DFT results

Crystal  Space group  System  experiment  Method  Result
rhombohedral Sc4Pb3O9  R-3, no. 148  lattice fixed to that of Ba3Sc4O9  -  DFT (LDA)  calculated lowest direct bandgap 2.401 eV
chalcopyrite BeGeAs2  -  -  -  GW (G0W0@r2SCAN)  calculated lowest direct bandgap 1.758 eV
monoclinic HfSn2GeAs4  Cm, no. 8  -  -  r2SCAN+D3(BJ)  calculated lowest direct bandgap 0.858 eV
open-framework Si (Si24)  Cmcm  -1.6% uniaxial strain along [010]  unstrained Si (Cmcm): smallest direct gap = 1.51 eV (single crystal, optical absorption)  DD-r2SCANH  calculated lowest direct bandgap 1.095 eV
tetragonal Mg4SSe2Te  P-4m2, no. 115  uniaxially strained by +1.6% along [110], zero transverse strain  -  DFT-PBEsol  calculated lowest direct bandgap 2.004 eV
Ga4AlP3Sb2  R3m  -  -  HISS  calculated lowest direct bandgap 0.678 eV; harmonic average of the effective mass of holes over crystal directions 0.206 m₀
1T-PtS2  P-3m1  +3.38% shear strain between [1-100] and [0001]  -  HSE06+D3  calculated lowest direct bandgap 1.631 eV; elastic strain energy 1.175 meV atom⁻¹; σ_shear 0.600 GPa
rhombohedral ZrSe2  R-3m, no. 166  (0001) plane strained biaxially by +1.5%, remaining dimensions unchanged  unstrained ZrSe2 (P-3m1): smallest direct gap = 1.61 eV  HSE06+D3  calculated lowest direct bandgap 1.903 eV; elastic strain energy 4.618 meV atom⁻¹; average in-plane normal stress (+ tensile, − compressive) 1.854 GPa
SiC2N4  Pn-3m  at 1 GPa  -  HLE16  calculated lowest direct bandgap 4.853 eV
tetragonal ZnBe2MgS4  P-42m, no. 111  (001) plane strained biaxially by +2%  -  B3PW91  calculated lowest direct bandgap 4.628 eV; elastic strain energy 4.520 meV atom⁻¹; average in-plane normal stress (+ tensile, − compressive) 2.113 GPa
InMoO4F  C2/m  -  -  DFT-HSE06  calculated lowest direct bandgap 5.573 eV
rhombohedral BiTlF6  R-3m, no. 166  -  -  DFT-HSE06  calculated lowest direct bandgap 3.341 eV
orthorhombic Li2NaSb  Amm2, no. 38  -  -  DFT (LDA)  calculated lowest direct bandgap 0.401 eV
rhombohedral WSSe  R3m, no. 160  -  WSSe (alloy, P63/mmc): optical gap = 1.77 eV (1 layer, micro-photoluminescence peak)  B3LYP  calculated lowest direct bandgap 2.679 eV
trigonal AlHgRbF6  P312, no. 149  lattice fixed to that of RbHgGaF6  -  HISS+SOC  calculated lowest direct bandgap 6.074 eV
cubic AuBa2P  Fm-3m, no. 225  -  -  DFT-HSE06  calculated lowest direct bandgap 1.327 eV
rhombohedral AlLaO3  R-3c, no. 167  -  band gap = 5.6 eV (perovskite)  r2SCANh  calculated lowest direct bandgap 5.256 eV
tetragonal Ag2SbAlSe4  I-4, no. 82  -  -  DFT-HSE06  calculated lowest direct bandgap 1.855 eV; harmonic average of the effective mass of holes over crystal directions 0.605 m₀; C11 55.18 GPa; C12 42.52 GPa; C13 42.70 GPa; C33 58.36 GPa
monoclinic SrLiNaBr4  Cm, no. 8  under an applied pressure of 3 GPa  -  DFT (LDA)  calculated lowest direct bandgap 4.095 eV
rhombohedral InScS2  R-3m, no. 166  (0001) plane strained biaxially by -1.5%  -  DFT-HSE06  calculated lowest direct bandgap 2.054 eV; elastic strain energy 3.848 meV atom⁻¹; average in-plane normal stress (+ tensile, − compressive) -1.716 GPa
rhombohedral Pb4MgSSe4  R3m, no. 160  -  -  PBEsol0  calculated lowest direct bandgap 2.194 eV
NaLiBe2Sb2  P-3m1  -  -  HSE12  calculated lowest direct bandgap 2.299 eV
tetragonal Ti2N2O  I4/mmm, no. 139  lattice fixed to that of Zr2N2O  -  DFT-HSE06  calculated lowest direct bandgap 2.162 eV
monoclinic SiO2  C2, no. 5  (010) plane strained biaxially by -2.4%  unstrained SiO2 (P42/mnm): optical gap = 8.75 eV (single crystal, 290 K, optical absorption threshold)  HISS  calculated lowest direct bandgap 8.570 eV